Q: What does HSE06 give for TlSb2O4Br [P4/mmm]?
A: The calculated energy band gap is 1.6 eV.

Q: What does TM give for HfFe4Pd [F-43m] (+6.75% shear strain between [110] and [001])?
A: The calculated energy band gap is 0.0 eV.

Task: estimate the HLE16 result for LiCu3TiTe4 (lithium copper titanium telluride) [P-43m] ((111) biaxial strain, ε = +4.5%).
Answer: calculated energy band gap 1.1 eV
Experiment gives unstrained LiCu3TiTe4 (P-43m) a band gap of 1.34 eV (powder, diffuse reflectance).

Q: What does GW (G0W0@PBE) give for PtTeCl2 [P21/m]?
A: The calculated energy band gap is 2.3 eV.

Q: What does WC give for Mg3ZnS4 [I-42m] (on the lattice of Mg3ZnSe4)?
A: The calculated energy band gap is 2.3 eV.

Q: What does HSE06+D3 give for TeSe2 [C2] (+1.6% strain along [010], no Poisson relaxation)?
A: The calculated energy band gap is 1.6 eV.

Q: What does HISS give for Ba2GaNbO6 (barium gallium niobium oxide) [Fm-3m] ((111) biaxial strain, ε = -1.5%)?
A: The calculated energy band gap is 5.6 eV.

Task: estimate the HSE06 result for CaAlF6 (calcium aluminum fluoride) [Fm-3m] (+0.75% [111] uniaxial strain).
Answer: calculated energy band gap 0.0 eV

Q: What does HISS give for Ti5Ta intermetallic [P-62m]?
A: The calculated energy band gap is 0.0 eV.

Q: What does HSE06 give for Sr2Fe2OS2F2 [I4/mmm] (remark: doubtful)?
A: The calculated energy band gap is 1.8 eV.

Q: What does optB86b-vdW give for MoRu3 intermetallic [P63/mmc]?
A: The calculated energy band gap is 0.0 eV.

Q: What does HSE06 give for Sn2Ge2S3Se [Cm] (+2% biaxial strain in the (001) plane, other dimensions held)?
A: The calculated energy band gap is 0.4 eV.

Task: estimate the WC result for TiPtZn intermetallic [P-3m1].
Answer: calculated energy band gap 0.0 eV

Q: What does r2SCAN+rVV10 give for Ba2V3O9 (barium vanadium oxide) [P21] ((001) biaxial strain, ε = -1%)?
A: The calculated energy band gap is 0.8 eV.

Q: What does PBEsol give for ZrSc3Mo6Cr2 [R3m]?
A: The calculated energy band gap is 0.0 eV.

Task: estimate the r2SCAN result for BaPdCdGa intermetallic [R3m] (keeping the BaPdInGa lattice).
Answer: calculated energy band gap 0.0 eV